CaSr4O5 in C2/m / DFT (PBEsol) / cell volume per atom: 16.3 Å^3/atom
Sn2H2Cl4 in P21/c / r2SCAN+rVV10 / mass per unit volume: 3.218 g/cm³ / average nearest-neighbor distance ⟨d_NN⟩: 2.022 Å / lattice parameter a: 7.535 Å / b-axis lattice constant: 6.177 Å / c lattice constant: 8.831 Å / interaxial angle β in the conventional cell: 106.8 deg
NiAs-type magnesium telluride, uniaxial [1-100] strain of +0.5% / DFT (LDA) / cell volume per atom: 25.6 Å^3/atom; vs measured: unstrained MgTe (P63mc): volume = 33.00 Å³/atom (diffraction)
Sc2MnCuGa4 in Amm2 / v2-sregTM / density of states within about 0.2 eV of the Fermi energy: 0.530 states/eV per atom / electron spin polarization in an energy window around E_F: -44.05 % / maximum local spin moment: 2.680 μB
PtPdHgIn in Pmmm, pressurized to 16 GPa / DFT (r2SCAN) / calculated band gap E_g: 0.00 eV
wolframite-type gallium orthotantalate / PET-OMAD-S (machine-learned potential) / cell volume per atom: 10.6 Å^3/atom
LaYZn2Ga2 in P-3m1 / SevenNet-l3i5 (machine-learned potential) / shear modulus (VRH average): 23.96 GPa / VRH Young's modulus: 64.27 GPa / C11: 117.6 GPa / C12: 58.17 GPa / C13: 53.65 GPa / C33: 68.92 GPa
Ag5In2 in Cccm / hybrid DFT (HSE06) (remark: doubtful: it includes the strain energy of another functional's geometry) / enthalpy of formation: -0.04 eV/atom
TaMo2 in P63/mmc / DFT (r2SCAN) / average nearest-neighbor distance ⟨d_NN⟩: 2.716 Å / lattice parameter a: 5.260 Å / c lattice constant: 8.502 Å / avg. NN distance at the Mo site (6 neighbors): 2.632 Å
Ca2MgPt4Al3 in P-4m2 / MACE-MPA-0 (machine-learned potential) / enthalpy of formation: -0.99 eV/atom
ordered Cd2Ge0.5Si0.5O4 in P2/m / rev-vdW-DF2 / cell volume per atom: 11.6 Å^3/atom
face-centered cubic elemental silver, biaxial ε_∥ = +1.5%, (110) plane / DFT (r2SCAN) / calculated band gap E_g: 0.00 eV; vs measured: unstrained Ag (Fm-3m): band gap = 0 eV (a metal, no gap)
MnNiSe2O8 in P-3m1 / DFT (PBEsol) (remark: not the ground state; without LO-TO splitting) / ω_max(Γ): 934 cm-1
RuNi3Cu4 in Cmm2, sheared by +1.12% between the [010] and [100] axes / hybrid DFT (HSE06) / calculated band gap E_g: 0.00 eV
black orthorhombic caesium lead iodide, +1.5% biaxial strain in (001), no Poisson relaxation / DFT (r2SCAN) / calculated E_g (direct): 2.899 eV
MoIrCo6 in P4/mmm / PBEsol+DMFT / largest persistent d-electron local moment in the paramagnet: 0.486 μB / maximum short-time (τ = 0) d-shell moment: 1.758 μB / mass enhancement m*/m: 1.597
ZrScAg8 in C2/m / DFT (PBEsol) / Debye characteristic temperature from elastic data: 238.8 K
Pb3CdSe4 in I4/mmm, pressurized to 8 GPa / SG4 / cell volume per atom: 24.0 Å^3/atom
Sc4SbS2 in Cmcm, biaxial ε_∥ = -3%, (001) plane / HISS / calculated band gap E_g: 0.00 eV
ordered Zn0.75Hg0.25S0.75Te0.125Se0.125 in Imm2 / DFT (PBEsol) / conduction-band effective mass: 0.09 m₀
caesium bismuth telluride in C2/m, biaxial ε_∥ = -1%, (100) plane / PET-OMAD-S (machine-learned potential) / cell volume per atom: 35.5 Å^3/atom; vs measured: unstrained CsBi4Te6 (C2/m): volume = 36.49 Å³/atom (293 K, diffraction)
TaMn2B in Cmcm / DFT (PBEsol) / K_0: 301 GPa
Bi3SbSe2Te4 in Pm, biaxial ε_∥ = +2%, (010) plane / PBEsol+D3(BJ) / calculated E_g (direct): 0.271 eV
ordered Sn0.75Ge0.25O2 in Pmmm, biaxial ε_∥ = -0.5%, (010) plane / HSE06@PBE / calculated band gap E_g: 2.71 eV